First-principles data

## TiWP [Pmmn]
HSE03 results
N(E) within ~0.2 eV of E<sub>F</sub>: 0.497 states/eV per atom

## LuInO<sub>3</sub> [Imma]
HSE results
mean NN distance: 2.122 Å
length of lattice vector a: 5.717 Å
b: 8.462 Å
lattice parameter c: 5.451 Å
In-site bond length averaged over the 6 nearest neighbours: 2.169 Å

## zinc-blende CdS [F-43m], +0.5% biaxial strain in the (110) plane
GGA-PBEsol results
minimum optical phonon frequency ω<sub>min</sub> at the Γ point (imaginary modes negative): 232.1 cm-1
mean κ<sub>lat</sub> (T = 300 K): 15.70 W/mK
mean κ<sub>lat</sub> of the monoisotopic crystal at T = 300 K: 16.57 W/mK
expt.: unstrained CdS (P63mc): thermal conductivity 20 W/(m K) (300 K, approximate)

## GeSSe [I2<sub>1</sub>2<sub>1</sub>2<sub>1</sub>]
GGA-PBEsol results
isotropically averaged refractive index n(λ → ∞): 2.660

## Zr5Ni3 [P4/mmm]
HSE results
V/N: 18.0 A^3/atom

## Au2BrI [P-421m], +0.5% uniaxial strain along [110]
rVV10 results
minimum optical phonon frequency ω<sub>min</sub> at the Γ point (imaginary modes negative): 20.70 cm-1

## Au3AsTe4 [I-42m], +1.5% biaxial strain in the (001) plane
GGA-PBEsol results
V/N: 30.1 A^3/atom

## LuO<sub>2</sub> [P-1], on the lattice of LaO2
GGA-PBEsol results
remark: doubtful: a control may not isolate what it is meant to, or may not be quite as described; without LO-TO splitting
top zone-centre optical mode: 1088 cm-1

## NbReMo<sub>2</sub>Se<sub>8</sub> [Pmm2]
HSE results
N(E) within ~0.4 eV of E<sub>F</sub>: 0.283 states/eV per atom

## Ti<sub>3</sub>S<sub>4</sub>Se<sub>2</sub> [P3m1]
HSE06+D3(BJ) results
N(E) within ~0.2 eV of E<sub>F</sub>: 0.098 states/eV per atom

## alpha-Ti [P6<sub>3</sub>/mmc]
r²SCAN results
length of lattice vector a: 2.936 Å
lattice parameter c: 4.639 Å
density: 4.591 g/cc
mean NN distance: 2.873 Å
average nearest-neighbor distance around Ti (CN = 12): 2.904 Å
expt.: a = 2.95, c = 4.7 Å (hcp (A3)), density 4.5 g/cm³ (α, hexagonal)

## cinnabar-type HgSe
HSE06+D3(BJ) results
V/N: 24.9 A^3/atom
expt.: HgSe (F-43m): volume 27.98 Å³/atom (diffraction)

## MoAlSb [I4mm]
vdW-DF results
N(E) within ~0.4 eV of E<sub>F</sub>: 0.214 states/eV per atom

## Hf<sub>2</sub>TiVN<sub>2</sub> [Pm]
SevenNet-l3i5 (machine-learned potential) results
V/N: 13.4 A^3/atom

## tetragonal PbO
AFQMC results
cohesive energy (E<sub>coh</sub>): 4.295 eV per atom
expt.: cohesive energy 3.4214 eV per atom (red, 0 K)

## NaMg<sub>2</sub>InSeS<sub>3</sub> [Cm]
GGA-PBEsol results
bulk modulus B<sub>0</sub>: 44 GPa

## MnPt [Pmma]
GGA-PBEsol results
N(E) within ~0.4 eV of E<sub>F</sub>: 0.659 states/eV per atom
ω<sub>max</sub>(Γ) of the simulation cell: 245.8 cm-1
maximum site-projected spin moment: 3.688 μB
expt.: MnPt (P4/mmm): ordered moment 4.3 μB (for Mn, neutron diffraction)

## ε-CoSi
LDA results
V/N: 10.4 A^3/atom

## BaYAgS2Se [Cmcm]
r2SCAN+rVV10+SOC results
calculated energy band gap: 1.76 eV

## VSi<sub>2</sub> [Fddd], -1.5% biaxial strain in the (100) plane
vdW-DF2 results
N(E) within ~0.2 eV of E<sub>F</sub>: 0.521 states/eV per atom
strain energy per atom: 6.725 meV atom⁻¹
half-trace of the in-plane stress tensor (compression negative): -5.222 GPa

## TiMoS2Te2 [P3m1]
HSE06+D3(BJ) results
V/N: 20.5 A^3/atom

## AsSCl [P6<sub>3</sub>mc]
rev-vdW-DF2 results
elastic stiffness coefficient c<sub>13</sub>: 10.81 GPa
elastic stiffness coefficient c<sub>33</sub>: 30.60 GPa
elastic stiffness coefficient c<sub>44</sub>: 8.99 GPa
Poisson's ratio (Hill): 0.265

## Pt3Si2 [R-3m]
GGA-PBEsol results
V/N: 16.0 A^3/atom

## Ta<sub>2</sub>O<sub>5</sub> [C2/m], at 6 GPa
HSE results
calculated energy band gap: 3.63 eV
expt.: Ta2O5 (phase not stated): band gap 4.0 eV (n-type)

## Y2ZnSi [Amm2]
HSE results
V/N: 23.1 A^3/atom

## Sr<sub>3</sub>ZnIn<sub>2</sub> [P4/mmm], on the lattice of Sr3MgIn2
HSE results
N(E) within ~0.2 eV of E<sub>F</sub>: 0.518 states/eV per atom

## ScIn2N3 [Immm]
GGA-PBEsol results
low-frequency dielectric constant: 48.3

## MnAg2 [P4/nmm], on the lattice of TiAg2
r²SCAN results
N(E) within ~0.2 eV of E<sub>F</sub>: 0.505 states/eV per atom
DOS spin polarization near E<sub>F</sub>: -47.59 %
maximum site-projected spin moment: 3.920 μB

## Zn<sub>8</sub>AgAu [P2/m]
LDA results
N(E) within ~0.2 eV of E<sub>F</sub>: 0.302 states/eV per atom

## Rb2NaRhI4Br2 [C2/m], at 4 GPa
AM05 results
V/N: 30.6 A^3/atom

## RbTlO<sub>2</sub> [R3m]
PET-OMAD-S (machine-learned potential) results
V/N: 16.7 A^3/atom

## BeZnCd<sub>2</sub>S<sub>4</sub> [P-42m]
SevenNet-0 (machine-learned potential) results
bulk modulus B<sub>0</sub>: 66 GPa